We ran LDA on the (10-10) surface of NiAs-type CuSn (7.1 Å slab) (remark: doubtful) and found that its E_vac − EF is 4.3 eV. When the (010) surface of SiTi (space group #65) (10.5 Å slab) is calculated with PBE, the E_vac − EF is 3.6 eV. When the (110) surface of Ta2V (space group #139) (11.2 Å slab) is calculated with PBE, the E_vac − EF is 4.9 eV. When the (110) surface of IrRu (space group #123) (9.6 Å slab) is calculated with LDA, the E_vac − EF is 5.3 eV. We ran PBEsol on the (11-20) surface of Y4AgHg2In (space group R-3m) (10.3 Å film) and found that its E_vac − EF is 3.6 eV. We ran LAK on tellurium-site antimony (Sb_Te) in a sheet of MoSTe (25% Sb doping) (remark: doubtful) and found that its E_vac − EF is 5.8 eV. We ran PBE+D3(BJ) on a sheet of TiSSe (space group P3m1) (1 layer) (remark: doubtful) and found that its E_vac − EF is 5.5 eV. We ran PBEsol on the (110) surface of V2W3 (space group #12) (8.2 Å slab) and found that its E_vac − EF is 4.5 eV. We ran PBE on the (100) surface of Co2Cu (space group I4/mmm) (6.4 Å film) and found that its E_vac − EF is 4.4 eV. We ran PBE on the (001) surface of PdAg2 (space group Immm) (4.3 Å film) and found that its E_vac − EF is 4.5 eV. We ran LDA on the (010) surface of ScZrGa2Ge2 (space group Amm2) (3.9 Å film) and found that its E_vac − EF is 4.0 eV. We ran r2SCAN on a thin film exposing the (110) face of NiPtZn2 (thickness ≈ 9 Å, indexed as {101} in the underlying tetragonal cell, Cu substituted for the outermost Ni) and found that its E_vac − EF is 4.9 eV. When the (110) surface of CCrNTi (space group #123) (4.2 Å slab) is calculated with PBE (remark: doubtful), the E_vac − EF is 3.3 eV. We ran LDA on the (110) surface of L10 FeNi (10.5 Å slab) and found that its E_vac − EF is 5.0 eV. When the (110) surface of rock salt OZn (space group #225) (7.6 Å slab) is calculated with PBE, the E_vac − EF is 4.9 eV. As measured, OZn (P63mc) has a work function of 4.45 eV (bulk, approximate). When the (10-10) surface of hcp Hf (space group P63/mmc) (16.4 Å film) is calculated with PBEsol, the E_vac − EF is 4.0 eV. Measurements on Hf (hcp, P63/mmc) find a work function of 3.9 eV (photoemission). We ran LDA on the (110) surface of CoTe2 (space group Pa-3) (4.4 Å film) and found that its E_vac − EF is 4.9 eV. We ran PBEsol on the (100) surface of tetragonal H2Hf (8.7 Å slab) and found that its E_vac − EF is 3.2 eV. We ran PBE on a thin film exposing the (11-20) face of CW (≈9-Å-thick layer) and found that its E_vac − EF is 4.6 eV. When the (10-10) surface of N3Sc2Y (space group #164) (8.5 Å slab) is calculated with PW91 (remark: doubtful), the E_vac − EF is 3.8 eV. When the (10-10) surface of RhB (space group P63/mmc) (8.7 Å film) is calculated with r2SCAN, the E_vac − EF is 4.3 eV. When the (100) surface of FeMn2Sn (space group #40) (4.2 Å slab) is calculated with LDA, the E_vac − EF is 4.8 eV. We ran PBE on the (111) surface of fluorite-type CoSi2 (space group Fm-3m) (15.3 Å film) and found that its E_vac − EF is 5.0 eV. In the lab, CoSi2 (Fm-3m) shows a work function of 4.77 eV (photoemission in ultrahigh vacuum). We ran LDA on the (001) surface of C3Hf2Zr (space group #71) (19.5 Å slab) and found that its E_vac − EF is 3.9 eV.